LiNbIrTl [#216] by PET-OMAD-S (machine-learned potential) => ΔHf -0.15 eV atom⁻¹
C8H6Se2 [#14], 6 GPa by rVV10 => calculated Eg 1.85 eV
MgPdPtGe2 [#119] by GGA-PBEsol => ΔHf -0.41 eV atom⁻¹
Ti4Mo [#87], uniaxial strain ε = +0.5% along [100] by GGA-PBEsol => calculated Eg 0.00 eV
MgAg2SiTeSe3 [#8], Cm atomic arrangement with 50% mixed pairs by PET-OMAD-S (machine-learned potential) => ΔHf -0.32 eV atom⁻¹
AuCl3 [#14], (001) plane strained biaxially by +0.5% by HSE06+D3 => cell length a 6.743 Å, lattice constant b 11.31 Å, c lattice constant 6.616 Å, calculated density 4.403 g/cm^3, ⟨dNN⟩ 2.267 Å, shortest bond length from Au to its first coordination sphere 2.241 Å; vs lab value: AuCl3 (P21/c): a = 6.57, b = 11.04, c = 6.44 Å (X-ray cell quoted from Acta Cryst. 11, on the paper's own axes); unstrained AuCl3 (P21/c): density 4.67 g/cm³
HfSeH2 [R3m] by r2SCAN meta-GGA => bulk modulus B 114 GPa
Pd3Ag2 [#123], (001) plane strained biaxially by +1% by GGA-PBEsol => volume 15.4 Å3/atom
Ba3SeO6 [#148] by GGA-PBEsol => volume 15.6 Å3/atom
Mg2ZrTiO6 [R3], +1.2% biaxial strain in the (11-20) plane by CHGNet 0.3.0 (machine-learned potential) => volume 11.3 Å3/atom
CoNi12Ag3 [#123] by r2SCAN meta-GGA => volume 11.8 Å3/atom
ReSeTe [#2] by rev-vdW-DF2 (remark: doubtful) => me* 1.69 m_e
In3GaAl2Sb5P [#8] by PET-MAD-S 1.6 (machine-learned potential) => Debye temperature (elastic) 238.1 K
Ti4NiGaN2 [P-6m2] by PBEsol+DMFT => largest long-lived d-shell local moment in the paramagnetic state 0.111 μ_B, max. instantaneous d moment 1.549 μ_B, QP mass enhancement 1.214
ordered Hf0.5Zr0.5C [#123] by vdW-DF-C09 => ΔHf -1.06 eV atom⁻¹
WS3 [#2] by r²SCAN+D3(BJ) => volume 19.4 Å3/atom
CsGdTe2 [#194] by MACE-MPA-0 (machine-learned potential) => C44 15.68 GPa, Poisson's ratio (Hill) 0.258, polycrystalline longitudinal elastic wave velocity vl 2.870 km s⁻¹, transverse sound velocity vt of the polycrystalline aggregate 1.640 km s⁻¹, Debye temperature (elastic) 157.0 K
TaCo2Al [Fm-3m], -1% biaxial strain in the (110) plane by OFR2 => volume 12.6 Å3/atom
Zn4O3S [#121], uniaxial strain ε = +1.6% along [110] by optB88-vdW => calculated Eg^dir 0.976 eV
TiGe2 [#139] by r2SCAN meta-GGA => ΔHf -0.21 eV atom⁻¹
NbIrCu4 [#216] by DFT-LDA (remark: without LO-TO splitting) => maximum zone-center phonon frequency (no LO-TO splitting) 426 cm^-1
Ca3Ag2Sn [#123] by r2SCAN meta-GGA => N(E) within ~0.2 eV of EF 0.503 states/eV per atom
cubic perovskite RbCaH3 by r2SCAN meta-GGA => calculated Eg 3.77 eV
HfScIr2 [#221] by DFT-LDA (remark: doubtful: it includes the strain energy of another functional's geometry) => E − E(Fm-3m ordering) 4.647 meV/atom